TlSn<sub>2</sub>Br<sub>5</sub> [Fmmm, no. 69], In<sub>Sn</sub>, sublattice concentration 1/8 by DD-PBE0 → computed widest gap near the Fermi level 1.394 eV, computed gap between filled and empty levels 1.335 eV, net spin moment of the cell 1 μB, largest spin moment on one atom 0.355 μB
AlN [F-43m, no. 216] by HSE06 → computed widest gap near the Fermi level 4.552 eV, computed gap between filled and empty levels 4.552 eV [lab value: band gap 5.34 eV (zincblende)]
ordered Hg<sub>0.5</sub>Zn<sub>0.5</sub>C<sub>2</sub>N<sub>2</sub>S<sub>2</sub> [P1, no. 1], P<sub>S</sub>, sublattice concentration 1/8 by HSE06 (remark: doubtful) → computed widest gap near the Fermi level 1.929 eV
lithium niobate-type MgTiO<sub>3</sub>, Sn<sub>Ti</sub>, sublattice concentration 1/8 by PBEsol → computed widest gap near the Fermi level 3.496 eV, computed gap between filled and empty levels 3.496 eV [lab value: undoped MgTiO3 (R-3): band gap 3.7 eV (298 K)]
CaTi2O4-type MgAl<sub>2</sub>O<sub>4</sub>, As<sub>Al</sub>, sublattice concentration 1/20 by HISS → computed widest gap near the Fermi level 6.142 eV, computed gap between filled and empty levels 6.142 eV
HMnOCl [Cmc21], Zn substituting for Mn, 1 in 8 by DD-RSH-CAM → computed widest gap near the Fermi level 6.079 eV, computed gap between filled and empty levels 6.079 eV, net spin moment of the cell 5 μB, largest spin moment on one atom 4.528 μB
GeO2 [Pnma], In substituting for Ge, 1 in 8 by r²SCAN → computed widest gap near the Fermi level 2.922 eV, computed gap between filled and empty levels 0.000 eV [lab value: undoped GeO2 (rutile, P42/mnm): band gap 4.68 eV (10 K, optical absorption)]
ordered Mg<sub>0.25</sub>Cd<sub>0.25</sub>Hg<sub>0.5</sub>Se [I-42m, no. 121], Bi<sub>Hg</sub>, 25% Bi doping by HSE06 → computed widest gap near the Fermi level 0.953 eV, computed gap between filled and empty levels 0.000 eV
Mg<sub>7</sub>BiTe<sub>8</sub> [Cm, no. 8], near pair by HSE06 → computed widest gap near the Fermi level 1.325 eV, computed gap between filled and empty levels 1.325 eV
monoclinic wolframite ScNbO<sub>4</sub>, Ta<sub>Nb</sub>, sublattice concentration 1/4 by HSE06 → computed widest gap near the Fermi level 5.197 eV, computed gap between filled and empty levels 5.197 eV [lab value: undoped ScNbO4 (monoclinic wolframite-type, P2/c): band gap 4.8 eV (powder, UV-vis diffuse reflectance)]
V2O3F3 [P1], W substituting for V (site 1 of 4), 1 in 12 by HSE06 (remark: doubtful: the cell isn't fully relaxed) → computed widest gap near the Fermi level 2.734 eV, computed gap between filled and empty levels 2.734 eV, net spin moment of the cell 7 μB, largest spin moment on one atom 0.797 μB
FrTl<sub>3</sub>I<sub>4</sub> [Cmmm, no. 65] by DD-RSH-CAM → computed widest gap near the Fermi level 3.876 eV, computed gap between filled and empty levels 3.876 eV
grattarolaite (Fe<sub>3</sub>PO<sub>7</sub>), F<sub>O</sub> (3-fold site), 14.3% F doping by HSE06 (remark: not the ground state; doubtful) → computed widest gap near the Fermi level 1.422 eV, computed gap between filled and empty levels 1.422 eV
CdCN<sub>2</sub> [R-3m, no. 166], vanadium incorporated on the Cd sublattice, 25% V doping by HSE06 → computed widest gap near the Fermi level 2.111 eV, computed gap between filled and empty levels 2.111 eV, net spin moment of the cell 3 μB, largest spin moment on one atom 2.479 μB
HfVF<sub>6</sub> [Fm-3m, no. 225], Nb<sub>V</sub>, sublattice concentration 1/4 by DD-PBE0 → computed widest gap near the Fermi level 4.004 eV, computed gap between filled and empty levels 4.004 eV, largest spin moment on one atom 2.735 μB
CsLiCd3O4 [Cm], neutral Cd vacancy (site 1 of 3), 27-atom cell by HSE06 (remark: doubtful: the result may owe much to the strain of another method's geometry) → computed widest gap near the Fermi level 1.083 eV, computed gap between filled and empty levels 0.477 eV
Ba<sub>2</sub>ScAgO<sub>4</sub> [P4/mmm, no. 123] by HSE06 → computed widest gap near the Fermi level 3.179 eV, computed gap between filled and empty levels 3.179 eV
alpha-NiMoO<sub>4</sub> by HSE06 → computed widest gap near the Fermi level 3.975 eV, computed gap between filled and empty levels 3.975 eV, largest spin moment on one atom 1.717 μB [lab value: optical gap 2.81 eV (powder, UV-Vis diffuse reflectance), ordered moment 1.62 μB (for Ni, 1.5 K, neutron powder diffraction)]
Cs<sub>2</sub>SnHg<sub>2</sub>Te<sub>4</sub> [P-1, no. 2], Hg<sub>Sn</sub>[0], calculated in a cell of 36 atoms by LDA → computed widest gap near the Fermi level 0.466 eV, computed gap between filled and empty levels 0.466 eV
Mg<sub>2</sub>Pb<sub>5</sub>S<sub>5</sub>Se<sub>2</sub> [Cm, no. 8], V<sub>S</sub>[0] (site 3 of 5), calculated in a cell of 42 atoms by HSE06 → computed widest gap near the Fermi level 0.520 eV, computed gap between filled and empty levels 0.520 eV
In<sub>2</sub>HfSe<sub>3</sub> [P2<sub>1</sub>/m, no. 11], V<sub>Hf</sub>[0], calculated in a cell of 48 atoms by r2SCAN+rVV10 → computed widest gap near the Fermi level 0.439 eV, computed gap between filled and empty levels 0.000 eV
ordered In<sub>0.75</sub>Al<sub>0.25</sub>P<sub>0.75</sub>As<sub>0.25</sub> [R3m, no. 160], Ge<sub>As</sub> (next to 4 In), sublattice concentration 1/6 by HSE06 → computed widest gap near the Fermi level 0.806 eV, computed gap between filled and empty levels 0.000 eV
Tl<sub>3</sub>TiOF<sub>5</sub> [P1, no. 1], Zr<sub>Ti</sub>, sublattice concentration 1/4 by HSE06 → computed widest gap near the Fermi level 4.504 eV, computed gap between filled and empty levels 4.504 eV
GaAl<sub>5</sub>P<sub>3</sub>As<sub>3</sub> [Pm, no. 6], V<sub>Al</sub>[0] (site 2 of 5), calculated in a cell of 24 atoms by HSE06 → computed widest gap near the Fermi level 1.242 eV, computed gap between filled and empty levels 0.000 eV